Calculated properties

Zr2MnZn (space group No. 225) was studied in r2SCAN, where its V/N equals 18.8 Å^3/atom.

Within r²SCAN+rVV10, 1T-vanadium diselenide is found to have a V/N of 20.6 Å^3/atom.

Within HSE06, Mg6Hf9N16 (space group No. 121) is found to have a V/N of 11.6 Å^3/atom.

Within r2SCAN, Zr5Pb3O (space group No. 193) is found to have a V/N of 20.5 Å^3/atom.

AcNb2Te (space group No. 123) (NM calculation) was studied in r²SCAN+rVV10, where its V/N equals 27.1 Å^3/atom.

Within r2SCAN, Ti4Ta2Ga3C4 (space group No. 187) is found to have a V/N of 13.4 Å^3/atom.

Ni3Ru2Al6 (space group Immm) was studied in LDA, where its V/N equals 12.7 Å^3/atom.

Experimentally, KCa2Nb3O10 (P21/m) has a volume of 13.85 Å³/atom (diffraction). KCa2Nb3O10 (space group P21) was studied in r2SCAN, where its V/N equals 13.8 Å^3/atom.

In experiments on NiWO4 (P2/c), the volume is 10.65 Å³/atom (diffraction). nickel tungstate (NiWO4) (space group No. 13) was studied in r²SCAN+U+rVV10, where its V/N equals 10.6 Å^3/atom.

Ca5Ir3O12 (space group No. 189) was studied in r2SCAN, where its V/N equals 12.2 Å^3/atom.

Within r2SCAN, CaHf7S12 (space group No. 12) is found to have a V/N of 21.2 Å^3/atom.

Rh8In4Ga4H (space group No. 123) (NM calculation) was studied in r2SCAN, where its V/N equals 14.3 Å^3/atom.